Calculated properties

As measured, MgSiN2 (Pna21) has a = 5.282, b = 6.459, c = 4.986 Å (293 K, powder XRD, on the paper's own axes). As measured, unstrained MgSiN2 (Pna21) has a density of 3140 kg/m³ (ceramic, 300 K).
Task: estimate the DFT (PBEsol) result for orthorhombic MgSiN2 [Pna21] (-3% biaxial strain in the (100) plane).
Answer: lattice parameter a 5.400 angstrom, unit-cell parameter b 6.276 angstrom, cell length c 4.844 angstrom, crystal density 3.253 g/cc, average nearest-neighbor distance 1.803 angstrom and shortest bond length from Si to its first coordination sphere 1.716 angstrom

Q: What does DFT (PBEsol) give for tetragonal SrPbZrHfO6 [No. 82]?
A: The lattice parameter a is 5.742 angstrom, the cell length c is 8.319 angstrom, the crystal density is 7.998 g/cc and the average nearest-neighbor distance is 2.182 angstrom.

Q: What does DFT (PBE) give for trigonal InGa2Sb3 [No. 156] (remark: without LO-TO splitting)?
A: The highest Γ-point phonon frequency is 201 1/cm.

Task: estimate the DFT (PBE) result for alpha-zirconium [No. 194].
Answer: lowest optical phonon frequency at Γ (imaginary shown as negative) 76.18 1/cm

Q: What does PET-OMat-S (machine-learned potential) give for tetragonal CoNi4Si10 [No. 139]?
A: The mean atomic volume is 13.2 Å3/atom.

Task: estimate the PBE+D3(BJ) result for hexagonal MoNbSe4 [No. 187].
Answer: crystal density 6.873 g/cc, average nearest-neighbor distance 2.558 angstrom, lattice parameter a 3.347 angstrom, cell length c 12.57 angstrom and Nb-site bond length averaged over the 6 nearest neighbours 2.578 angstrom

Q: What does DFT (PBE) give for KBiZr2O6 [Pmm2] (+1.2% uniaxial strain along [010])?
A: The strain energy is 0.945 meV/atom and the uniaxial stress (tension positive) is 1.822 GPa.

Task: estimate the DFT (PBE) result for rhombohedral TaVMoC2 [No. 160] (uniaxially strained by +1.5% along [1-100]).
Answer: mean density of states in a window of roughly ±0.2 eV centred on E_F 0.664 states/eV per atom, strain energy 2.635 meV/atom and uniaxial stress (tension positive) 4.956 GPa